First-principles data

Formula; Space group; Case; Theory; Remark; Result; lab value
FeCoPdB; I-4; -; DFT (PBE); -; formation energy -0.05 eV per atom; -
L12 YPd3; Pm-3m; -; DFT (PBEsol); -; "electronic density of states near the Fermi level (within about 0.2 eV) 0.581 states/eV per atom; avg. Fermi velocity v_F 4.065 10⁵ m/s"; -
W2MoGeSi5; Cm; -; PET-OMAD-S (machine-learned potential); -; "polycrystalline shear modulus in the Voigt-Reuss-Hill approximation 160.6 GPa; VRH-averaged elastic modulus E 382.5 GPa; Poisson's ratio from the Hill-averaged bulk and shear moduli 0.191; aggregate compressional wave velocity V_P 6.767 km/s; polycrystalline transverse sound velocity 4.182 km/s; Debye temperature from elastic constants 575.3 K"; -
InGaO3; Cm, no. 8; -; DFT (PBEsol); -; atomic volume 14.9 Å^3/atom; InGaO3 (P63/mmc): volume = 11.42 Å³/atom (diffraction)
In2NP; R3m, no. 160; -; DFT (r2SCAN); -; "crystal density 5.588 g/cm³; avg. NN distance r_NN 2.276 Å; a-axis length 3.842 Å; lattice constant c 19.16 Å; average first-shell bond length around the In site 2.266 Å"; -
Pd2NiPtGe4; Pm, no. 6; +3% biaxial strain parallel to (100); DFT (PBEsol); -; "electronic density of states near the Fermi level (within about 0.2 eV) 0.354 states/eV per atom; energy difference ΔE with respect to the unstrained lattice 15.15 meV per atom; average in-plane normal stress (+ tensile, − compressive) 4.602 GPa"; -
Al3PAsSb; Cm, no. 8; +3% biaxial strain parallel to (001); PBE0; -; calculated smallest valence-to-conduction band gap at the same k-point 2.297 eV; -
Ir3NiSi4; R3, no. 146; -; PET-OMat-S (machine-learned potential); -; "polycrystalline shear modulus in the Voigt-Reuss-Hill approximation 60.52 GPa; VRH-averaged elastic modulus E 166.3 GPa; elastic stiffness c11 332.7 GPa; elastic stiffness c12 180.3 GPa; elastic stiffness c13 163.3 GPa; elastic stiffness c33 308.2 GPa"; -
HfZrO4; P-4m2; +0.8% biaxial strain in the (001) plane; GW (G₀W₀@LDA); -; calculated electronic band gap 5.88 eV; -
BaZnFeH6; F-43m; -; DFT (PBEsol); -; "wavenumber of the lowest-lying optical phonon at the Brillouin zone centre (negative if imaginary) -241.5 cm^-1; one-third of the trace of the high-frequency dielectric tensor 8.514"; -
ordered Ba0.5Ca0.5HfO3; Pmm2, no. 25; -; DFT (PBE); -; "crystal density 7.269 g/cm³; avg. NN distance r_NN 2.175 Å; a-axis length 4.149 Å; b 8.281 Å; lattice constant c 4.192 Å; average distance from the Ca site to its 4 nearest neighbors 2.454 Å"; -
In2Ga2PAs3; R3m; -; optB88-vdW; -; atomic volume 26.3 Å^3/atom; -
CsCl-type LaHg; Pm-3m, no. 221; -; DFT (PBE); -; formation energy -0.50 eV per atom; -
BaPbZr2O6; Pmm2; +2% biaxial strain in the (001) plane; DFT (PBE); doubtful; electron effective mass m* 0.75 m_0; -
MgCdZn4O6; Cm; -; DFT (PBE); -; formation energy -1.57 eV per atom; -
hafnium dioxide; P4_2/nmc, no. 137; uniaxially strained by +2.4% along [001], zero transverse strain; DFT (PBEsol); -; uniaxial stress σ (positive in tension) 7.051 GPa; -